{"formula": "ZrV2O6", "sg": "Cm", "xc": "r2SCAN+U", "cell volume per atom [A^3/atom]": 11.3}
{"formula": "TcFe3Si8", "sg": "P4/mmm", "xc": "r2SCAN", "cell volume per atom [A^3/atom]": 13.1}
{"formula": "ZrTi3C2", "sg": "R-3m", "xc": "r2SCAN", "cell volume per atom [A^3/atom]": 14.4}
{"formula": "orthorhombic trilithium hexafluorovanadate", "xc": "r2SCAN+U", "cell volume per atom [A^3/atom]": 10.0, "experimental value": "Li3VF6 (C2/c): volume 10.46 Å³/atom (diffraction)"}